- PdSiGe2P2 in P1: PBEsol volume 17.9 Å³ per atom
- Y2Al3Si2 in C2/m, Ta_{Y}, 1 in every 8 substituted: HSE06 density of states within about 0.4 eV of the Fermi level 0.229 states/eV per atom
- MgTl2Cl4 in C2/m, (1 0 0) surface, 11.6 Å slab: HISS electron affinity 2.75 eV
- InPS3Se in P1, Tl_{In}, 16.7% Tl substitution: HSE06 lattice constant a 5.825 Å, lattice constant b 5.938 Å, lattice constant c 6.149 Å, mean distance from the doped site to its 4 nearest neighbours 2.592 Å, change in volume per atom 0.444 %
- ordered TaSe1.75S0.25 in Pm: PET-MAD-S 1.6 (machine-learned potential) (remark: doubtful: it includes the strain energy of another functional's geometry) energy of formation -0.96 eV per atom
- HoIn3 in Pm-3m: HSE06 density of states within about 0.2 eV of the Fermi level 0.419 states/eV per atom, spin polarisation near the Fermi level -2.68 %, largest spin moment on one atom 4.059 μB [expt.: ordered moment 9 μB (for Ho, ground-state magnetic structure)]
- CoPt, (001) film, about 7 Å thick, with Ni for the outermost Pt: PBEsol+DMFT largest lasting moment of a d shell in the paramagnet 1.180 μB, largest instantaneous moment of a d shell 1.723 μB, mass enhancement of the quasiparticles 4.431
- Co2Ga3 in P-3m1, Hg substituting for Ga (11-fold site), 11.1% Hg: PBEsol density of states within about 0.4 eV of the Fermi level 0.849 states/eV per atom, spin polarisation near the Fermi level -6.48 %, net spin moment of the cell 0.682 μB, largest spin moment on one atom 0.183 μB
- AuSn4Sb in C2/c, (0 1 0) surface, 8.7 Å slab: PBEsol (remark: doubtful) density of states within about 0.2 eV of the Fermi level 0.547 states/eV per atom
- Mg2Ru2P in C2/m, O_{i}^0, calculated in a cell of 30 atoms: SG4 density of states within about 0.4 eV of the Fermi level 0.422 states/eV per atom
- C40 titanium disilicide, (11-20) surface, 6.2 Å slab: PET-OMat-S (machine-learned potential) surface energy 1.72 J/m²
- AuInSn in P6_3mc, V_{In}^0, calculated in a cell of 24 atoms: r2SCAN density of states within about 0.4 eV of the Fermi level 0.396 states/eV per atom
- NbMoS3Se in Pm: TM density of states within about 0.2 eV of the Fermi level 0.558 states/eV per atom
- YHf2N3 in C2/m, B_{N} (site 1 of 2), 1 in every 15 substituted: MACE-MPA-0 (machine-learned potential) substitution energy 2.49 eV
- WMo2Al8 in C2/m, Ga_{Al} (next to 8 Al, 3 Mo and 1 W), 1 in every 24 substituted: WC (remark: doubtful: it includes the strain energy of another functional's geometry) substitution energy 0.19 eV
- zirconium disulfide (ZrS2) in R-3m, two-dimensional crystal, 3 monolayers: rVV10 hole mass (harmonic mean over directions) 0.278 m_e
- SiO2 in C2, Se substituting for Si (site 4 of 4), 25% Se: HSE06 calculated widest gap near the Fermi level 5.950 eV, calculated gap between filled and empty levels 5.950 eV [expt.: undoped SiO2 (quartz, P3121): band gap 9.0 eV (approximate)]
- ordered Ba0.5Ca0.5Ga3Si0.5Ge0.5 in Amm2: r2SCAN energy of formation -0.37 eV per atom
- TaPt3Ni in C2/c: PBEsol density of states within about 0.2 eV of the Fermi level 0.882 states/eV per atom
- LaYGa2 in P4/mmm, V_{La}^0, vs. pure elements, 32 atoms/cell: PBEsol defect formation energy 2.09 eV
- Zr2B in R3m: r2SCAN lattice constant a 3.209 Å, lattice constant c 34.51 Å
- As2SSe2 in C2/m, Si_{As} (6-fold site), 1 in every 12 substituted: MACE-MPA-0+D3(BJ) (machine-learned potential) substitution energy -0.70 eV
- TiCl2 in R3m, sheet, 1 layer: LDA (remark: doubtful) mean electron mass 1.96 electron masses
- Ti4MoCu3 in P4/mmm, V_{Mo}^0, calculated in a cell of 32 atoms: r2SCAN mean outward shift of the defect site's first shell of neighbours -0.026 Å, largest shift of a host atom 0.107 Å